tetragonal NiSi$_{2}$ (I4/mcm), (100)-oriented surface, 8.2 Å thick film; r2SCAN; work function: 4.98 eV [experiment: NiSi2 (Fm-3m): work function = 5.03 eV]
WSe2, Nb substituting for W in a sheet, 25% Nb; LDA; work function: 5.54 eV
Rh, film, in (111) orientation,, t ≈ 11 Å, outermost Rh atoms replaced with Cu; PBEsol; work function: 4.82 eV
monoclinic MnCo$_{2}$O$_{6}$ (C2/m), freestanding sheet, 2L; PBE+D3(BJ); work function: 7.71 eV
WMoTe$_{3}$Se, freestanding sheet; PBEsol (remark: doubtful); work function: 4.72 eV
CoP, film, in (100) orientation,, t ≈ 8 Å, outermost P atoms replaced with B; PBEsol; work function: 5.20 eV
ZrGeTe (P4/nmm), (100) surface, 15.5 Å film; LAK; work function: 4.15 eV
InSbTe3, sheet; HSE06 (remark: doubtful: the step to a band edge, which was taken from another method's bands, may not hold here); work function: 5.11 eV
tetragonal In (I4/mmm), (001)-oriented surface, 4.6 Å thick film; PW91; work function: 3.91 eV [experiment: In (I4/mmm): work function = 4.12 eV]
HfSe, film, in (11-20) orientation,, t ≈ 9 Å, outermost Se atoms replaced with Te; PBEsol; work function: 3.70 eV
TaNbC (P3m1), (11-20) surface, 6.2 Å film; LDA; work function: 3.35 eV
tetragonal WTiO$_{4}$ (I-4m2), (100)-oriented surface, 5.8 Å thick film; r2SCAN; work function: 4.10 eV